Calculated properties

CrRhTe (space group Cmcm), at 4 GPa / LDA / volume: 17.9 Å³ per atom
CaAgTe2 (space group P4/mmm) / r²SCAN / volume: 29.1 Å³ per atom
KBa2PtO6 (space group P4/mmm) / GGA-PBEsol / volume: 15.1 Å³ per atom
SrAg2Te2 (space group P-3m1) / rev-vdW-DF2 / volume: 29.6 Å³ per atom
BaCuGa3 (space group I4mm), +1.6% biaxial strain in the (001) plane / PET-OMat-S (machine-learned potential) / volume: 22.4 Å³ per atom
CoPtPdSi3 (space group P4mm) / r²SCAN / volume: 12.9 Å³ per atom
hafnium disulfide (HfS2) (space group Pca21) / HSE06 / volume: 19.5 Å³ per atom
V6PdPt (space group Pm-3) / r²SCAN / volume: 13.7 Å³ per atom
AuAlO2 (space group I-42d) / LDA / volume: 12.3 Å³ per atom
BaLaNSe (space group Pca21) / GGA-PBEsol / volume: 29.3 Å³ per atom
RbZnCoH6 (space group P312) / GGA-PBEsol / volume: 11.1 Å³ per atom
Ru2CoAl4 (space group P4/mmm) / WC / volume: 14.2 Å³ per atom
Ni3Sb (space group Pm-3m) / vdW-DF-cx / volume: 12.7 Å³ per atom [measured: Ni3Sb (Pmmn): volume = 13.02 Å³/atom (diffraction)]
indium phosphide (InP) / r²SCAN / volume: 25.7 Å³ per atom [measured: volume = 25.27 Å³/atom (diffraction)]
Co3CuNi4 (space group Cm), -1.5% biaxial strain in the (001) plane / GGA-PBEsol / volume: 10.3 Å³ per atom
HfSnO4 (space group Pm) / GGA-PBEsol / volume: 11.6 Å³ per atom
Ti2TlN (space group R3m) / GGA-PBEsol / volume: 14.4 Å³ per atom
MnFe2MgN (space group P4/mmm), +2% biaxial strain in the (001) plane / SOGGA / volume: 10.9 Å³ per atom
Fe2AuNi4 (space group Imm2) / r²SCAN / volume: 12.0 Å³ per atom
Hf5MoNi4 (space group P4/mmm) / r²SCAN / volume: 16.3 Å³ per atom
PtGeO (space group Pca21) / GGA-PBEsol / volume: 13.7 Å³ per atom
Zr3Au3Zn3Al2Ga (space group P-1) / GGA-PBEsol / volume: 16.9 Å³ per atom
hexagonal yttrium oxide (space group P-3m1), -2% uniaxial strain along [11-20] / PET-OMat-S+D3(BJ) (machine-learned potential) / volume: 13.5 Å³ per atom [measured: unstrained Y2O3 (Ia-3): volume = 14.87 Å³/atom (diffraction)]
willemite-II silicon nitride, +1% biaxial strain in the (001) plane / r²SCAN / volume: 9.6 Å³ per atom [measured: unstrained Si3N4 (P63/m): volume = 10.39 Å³/atom (150 K, diffraction)]